Sn4Au2NiCo (space group No. 10) | r²SCAN | calculated energy band gap 0.0 eV
Mo2W3N5 (space group No. 187), uniaxial strain ε = -0.8% along [11-20] | DFT-LDA | calculated energy band gap 0.0 eV
Pb2SSe (space group No. 123), under 4 GPa | HSEsol | calculated energy band gap 0.4 eV; vs measured: PbS0.5Se0.5 (alloy, Fm-3m) at ambient pressure: band gap = 0.33 eV (300 K)
cubic perovskite NbRbO3 | PBE0@PBE | calculated energy band gap 4.0 eV